Task: estimate the DFT (PBE) result for Sr2BN2Br [R-3m] (remark: doubtful).
Answer: hole mass (harmonic mean over directions) 3.394 m_e

Q: What does PET-MAD-S 1.6 (machine-learned potential) give for NbMoCSi [R3m]?
A: The elastic constant C44 is 105.9 GPa, the Poisson's ratio (Hill average) is 0.328, the longitudinal speed of sound in a polycrystal is 6.887 km/s, the transverse speed of sound in a polycrystal is 3.486 km/s and the elastic Debye temperature is 488.7 K.

Task: estimate the DFT (PBE) result for InHgO [Cmme, #67] (at 9 GPa).
Answer: density of states within about 0.2 eV of the Fermi level 0.359 states/eV per atom

Q: What does HSE06@PBE give for In2AlGaMg2O8 [Pm] (+3% uniaxial strain along [001])?
A: The calculated smallest direct gap is 3.656 eV.

Task: estimate the DFT (PBE) result for TiGe [P63/mmc].
Answer: volume 18.1 Å³/atom

Q: What does DFT (PBEsol) give for Cs2PbSnI6 [P4/m]?
A: The lattice constant a is 8.560 Å, the lattice constant c is 6.318 Å, the density is 4.854 g/cm³, the mean distance to the nearest neighbour is 3.270 Å, the shortest distance from Cs to its first shell of neighbours is 3.879 Å and the longest distance from Cs to its first shell of neighbours is 4.280 Å.

Task: estimate the DFT (PBEsol) result for InAl₃N₄ [P3m1, #156] (at 10 GPa).
Answer: static permittivity 9.2

Q: What does DFT (PBEsol) give for manganese orthosilicate (Mn₂SiO₄) [Fd-3m, #227] (remark: not the ground state)?
A: The net moment is 1.39 μB/atom.

Measurements on MgO (Fm-3m) at ambient pressure find a volume of 9.44 Å³/atom (diffraction).
Task: estimate the rigid-ion Morse (force field) result for MgO [Fm-3m] (at 4.5 GPa).
Answer: volume 9.3 Å³/atom

Task: estimate the PET-OMat-S (machine-learned potential) result for Co₄InAl [P-6m2, #187].
Answer: volume 13.0 Å³/atom

Task: estimate the PET-MAD-S 1.6 (machine-learned potential) result for B12PbGe [P4/mmm].
Answer: volume 10.2 Å³/atom

As measured, unstrained CuAlO2 (R-3m) has a volume of 10.04 Å³/atom (diffraction).
Q: What does rigid-ion Morse (force field) give for β-copper aluminum oxide (+3% biaxial strain in the (010) plane) (remark: doubtful: it relaxed to a cell whose proportions differ from the given one's by over 8%)?
A: The volume is 9.5 Å³/atom.